Simulation summary

We ran DFT (r2SCAN) on Y3CHSe2 in P63/mmc and found that its density ρ is 5.55 g/cm^3, its signed distance to the hull of all other phases (positive above) is 14 meV atom⁻¹ and its cohesive energy (E$_{coh}$) is 5.41 eV atom⁻¹.

When Mn5Si3-type Y$_5$Si$_3$ is calculated with DFT (r2SCAN), the V/N is 24.8 A^3/atom.

When BaCrF5 in C2/c is calculated with r2SCAN+rVV10, the density ρ is 4.70 g/cm^3 and the cohesive energy (E$_{coh}$) is 5.12 eV atom⁻¹.

We ran DFT (PBE) on Ag4BiTa3O12 in R-3 and found that its ΔH$_f$ is -1.58 eV atom⁻¹.

We ran r2SCAN+U on TiFeGeO$_5$ in Cc and found that its density ρ is 4.37 g/cm^3 and its signed distance to the hull of all other phases (positive above) is 43 meV atom⁻¹.

We ran r2SCAN+U on nickel zirconium fluoride (NiZrF$_6$) in R$\bar{3}$ and found that its density ρ is 3.82 g/cm^3.

Experiment gives LiMnAs (P4/nmm) a density of 4.02 g/cm³ (LiMnP type, measured density). We ran hybrid DFT (HSE06) on lithium manganese arsenide (LiMnAs) in P4/nmm and found that its calculated smallest direct gap is 1.84 eV and its density ρ is 4.15 g/cm^3.

When protactinium vanadium oxide (Pa$_2$VO$_6$) in C2/m is calculated with DFT (r2SCAN), the ΔH$_f$ is -3.47 eV atom⁻¹.

When intermetallic Sr$_3$Zn$_2$Al$_2$ in Immm is calculated with DFT (r2SCAN), the density ρ is 3.58 g/cm^3, the signed distance to the hull of all other phases (positive above) is 55 meV atom⁻¹, the cohesive energy (E$_{coh}$) is 2.42 eV atom⁻¹ and the total DOS at the Fermi energy is 0.73 per eV per atom.

Experiment gives CoGe (P213) a band gap of 0 eV (metallic, no gap). When FeSi-type CoGe is calculated with DFT (r2SCAN), the calculated energy band gap is 0.00 eV.

We ran DFT (r2SCAN) on Ta5Ni2C3 in I4/mmm and found that its ΔH$_f$ is -0.50 eV atom⁻¹.

We ran hybrid DFT (HSE06) on barium scandium osmium oxide (Ba$_2$ScOsO$_6$) in Fm$\bar{3}$m and found that its magnetic moment per atom is 0.00 Bohr magnetons per atom.

When PtMn$_2$Te$_3$I$_2$ in P6$_3$/mmc is calculated with r2SCAN+rVV10, the density ρ is 6.80 g/cm^3, the signed distance to the hull of all other phases (positive above) is 25 meV atom⁻¹ and the cohesive energy (E$_{coh}$) is 3.51 eV atom⁻¹.

We ran r2SCAN+rVV10 on potassium copper tantalum sulfide (K$_2$CuTaS$_4$) in Fddd and found that its density ρ is 3.65 g/cm^3, its signed distance to the hull of all other phases (positive above) is -5 meV atom⁻¹ and its cohesive energy (E$_{coh}$) is 4.57 eV atom⁻¹.

As measured, ZrAs (P63/mmc) has a volume of 20.16 Å³/atom (diffraction). We ran DFT (r2SCAN) on TiP-type ZrAs and found that its V/N is 20.5 A^3/atom.

We ran DFT (r2SCAN) on lutetium lead carbide (Lu$_3$PbC) in Pm$\bar{3}$m and found that its magnetic moment per atom is 0.00 Bohr magnetons per atom.